Mo4N6WZr [P3m1, #156], +1.2% uniaxial deformation along [1-100] by DFT (PBEsol) => average volume per atom 10.2 Å3/atom
ordered InTe0.5Se0.5 [P3m1, #156] by r2SCAN+D3(BJ) => average volume per atom 32.7 Å3/atom
wurtzite InSb [P63mc] by DFT (PBEsol) => average volume per atom 34.6 Å3/atom [experiment: InSb (F-43m): volume 34.12 Å³/atom (diffraction)]
ordered Ge0.125Si0.875 [P-43m, #215], under biaxial strain of -1.2% in the (001) plane by Tersoff (force field) => average volume per atom 20.1 Å3/atom